MgTaIr2 (P4/mmm) / PET-OMAD-S (machine-learned potential) / volume: 15.4 Å³/atom
VFe3 (Pm-3m), +1% uniaxial strain along [111], other dimensions held / r²SCAN (remark: doubtful) / average nearest-neighbour interatomic distance: 2.568 Å / smallest first-neighbour distance of vanadium: 2.568 Å / distance from vanadium to the furthest atom in its first coordination sphere: 2.585 Å
H6NaRuY (F-43m), -1.6% biaxial strain in the (111) plane / vdW-DF-cx / strain energy: 2.309 meV atom⁻¹ / average in-plane stress (tensile positive): -2.549 GPa
monoclinic WO3 (P21/c), -3% uniaxial strain along [100] / r²SCAN / volume: 13.1 Å³/atom [expt.: unstrained WO3 (P21/c): volume 13.22 Å³/atom (diffraction)]
Cd3SeTe2 (P-3m1) / CHGNet 0.3.0 (machine-learned potential) (remark: without LO-TO splitting) / highest-frequency Γ mode without LO–TO splitting: 97 cm-1
Al3Ba2Ge (P-6m2) / HSE06 / density of states within about 0.2 eV of the Fermi energy: 0.471 states/eV per atom
Nb5Ta (Cmmm) / PBEsol / lowest optical-branch frequency at the BZ center (negative for an imaginary mode): 120.4 cm-1 / electron-phonon coupling constant λ: 1.253 / mean free path le of conduction electrons at 300 K: 2.570 nm
GeN2Sr (I-42d) / PBEsol / static relative permittivity: 15.3
Ba2FO3Sc (P4/nmm) / r2SCAN+SOC / volume: 16.7 Å³/atom
GaLi2Pd (F-43m) / LDA / volume: 13.1 Å³/atom
Al4O7Sr (C2/c), +1% biaxial strain in the (001) plane / rigid-ion Morse (force field) / volume: 12.7 Å³/atom [expt.: unstrained Al4O7Sr (C2/c): volume 13.03 Å³/atom (diffraction)]
Ni2O7PbSn2 (I4/mmm), on the lattice of BaNi2Sn2O7 / r²SCAN (remark: without LO-TO splitting) / highest-frequency Γ mode without LO–TO splitting: 768 cm-1